Calculations on Sr3MgGa8(SeO3)16 [P1] with HSE06 hybrid DFT yield an E<sub>f</sub> of -1.34 eV per atom.
With r²SCAN+rVV10, we obtain for Cu2 Hg1 Si1 Te4 [I-4] an E<sub>f</sub> of -0.11 eV per atom.
Calculations on Ba16Zr7VO32 [P4/mmm] with r²SCAN0 yield an E<sub>f</sub> of -3.38 eV per atom.
With r²SCAN+U, we obtain for Ba1 Cr1 O7 P2 [P-1] an E<sub>f</sub> of -2.75 eV per atom.
Calculations on Ag1 Ba1 S3 Tb1 [C2/m] with r2SCAN meta-GGA yield an E<sub>f</sub> of -1.90 eV per atom.
With HSE06 hybrid DFT, we obtain for In1 N2 Sc1 [Pna2<sub>1</sub>] an E<sub>f</sub> of -0.85 eV per atom.
Calculations on Os1 Rh1 Sc2 [Fm-3m] with r2SCAN meta-GGA yield an E<sub>f</sub> of -0.74 eV per atom.
Calculations on Y3InO6 [Ia-3] with r2SCAN meta-GGA yield an E<sub>f</sub> of -3.34 eV per atom.
Calculations on In1 Na1 S2 [R-3m] with r²SCAN+rVV10 yield an E<sub>f</sub> of -1.13 eV per atom.
With r2SCAN meta-GGA, we obtain for Cu3Ga [P63/mmc] an E<sub>f</sub> of -0.11 eV per atom.
With r2SCAN meta-GGA, we obtain for Ba3 Ga4 O9 [R-3m] an E<sub>f</sub> of -2.35 eV per atom.
With r2SCAN meta-GGA, we obtain for Ba1 Mn1 S2 [Pnma] an E<sub>f</sub> of -1.81 eV per atom.
With r²SCAN+D4, we obtain for MoTe2 [P21/m] an E<sub>f</sub> of -0.30 eV per atom. Measurements on it find a formation enthalpy of -84 kJ/mol (powder, 298.15 K, quoted from O'Hare and Hope).
Calculations on Cu1 Pt3 Y2 [P6<sub>3</sub>/mmc] with r2SCAN meta-GGA yield an E<sub>f</sub> of -1.04 eV per atom.
Calculations on Al2 Ca4 O11 Si2 [C2] with PBE0 yield an E<sub>f</sub> of -3.13 eV per atom.
With r2SCAN meta-GGA, we obtain for Heusler Ru<sub>2</sub>MnGa an E<sub>f</sub> of -0.33 eV per atom.